- Mg6SiO8 [P63mc]: SevenNet-l3i5 (machine-learned potential) mean atomic volume 14.8 Å³/atom
- rhombohedral Na2NbSbO6 [R-3, No. 148], R-3 configuration, 100% heteroatomic pairs: revTPSS (remark: doubtful: it includes the strain energy of another functional's geometry) ΔE vs. R3 order 2.365 meV atom⁻¹
- monoclinic Ga2AlSb3 [Cc, No. 9]: GGA-PBEsol E_f -0.13 eV/atom
- ScAlO3 [R3c], at 2.5 GPa: GGA-PBEsol (remark: doubtful) cell parameter along the c axis 13.06 Å
- trigonal CuCd3Zn2O6 [P3m1, No. 156]: MACE-MPA-0 (machine-learned potential) incompressibility 103 GPa
- alpha-Ti, (0001) in-plane biaxial strain of +0.8%: GGA-PBEsol (remark: without LO-TO splitting) ω_max(Γ) 201 cm^-1
- wurtzite ZnTe: PET-OMAD-S (machine-learned potential) arithmetic mean of the Voigt and Reuss shear moduli 23.30 GPa, Hill-averaged Young's modulus 60.21 GPa, C11 81.17 GPa, C12 36.54 GPa, C13 26.26 GPa, C33 94.03 GPa [experiment: ZnTe (F-43m): shear modulus = 23.4 GPa, Young's modulus = 61.1 GPa]
- Ta3VSe10 [Amm2], at 1 GPa: GGA-PBEsol mean atomic volume 30.1 Å³/atom
- monoclinic HfO2: GGA-PBE mean atomic volume 11.5 Å³/atom [experiment: volume = 11.53 Å³/atom (diffraction)]
- rhombohedral CeB3C3 [R3m, No. 160], (0001) in-plane biaxial strain of -3%: GGA-PBEsol strain energy per atom 10.62 meV atom⁻¹, mean in-plane normal stress in the tension-positive convention -6.671 GPa
- Sb2S3, sheet, +2% in-plane uniaxial strain perpendicular to the shortest lattice vector, other dimensions fixed: MACE-MPA-0 (machine-learned potential) strain energy per atom 0.659 meV atom⁻¹, uniaxial stress (tension positive) 0.244 N/m
- WTa2Ge2Si4 [C2]: MACE-MPA-0 (machine-learned potential) arithmetic mean of the Voigt and Reuss shear moduli 145.5 GPa, Hill-averaged Young's modulus 362.3 GPa, Voigt-Reuss-Hill Poisson ratio ν_VRH 0.245, isotropic aggregate VP 6.503 km s⁻¹, polycrystalline transverse sound velocity 3.781 km s⁻¹, elastic-constant Debye temperature TD 511.5 K
- monoclinic GeSi3 [C2, No. 5], (001) in-plane biaxial strain of -1.5%: GGA-PBEsol strain energy per atom 5.069 meV atom⁻¹, mean in-plane normal stress in the tension-positive convention -2.458 GPa
- WMoSe2Te2 [P3m1], at 1 GPa: optB88-vdW direction-averaged hole mass mh (harmonic mean) 0.901 m_e
- orthorhombic SnGeSi2O8 [Immm, No. 71], under uniaxial strain of -1% in the [100] direction: GGA-PBEsol computed minimum direct band gap 2.520 eV
- rhombohedral Pb3HgTe4 [R3m, No. 160]: r2SCAN+rVV10 computed electronic band gap 0.64 eV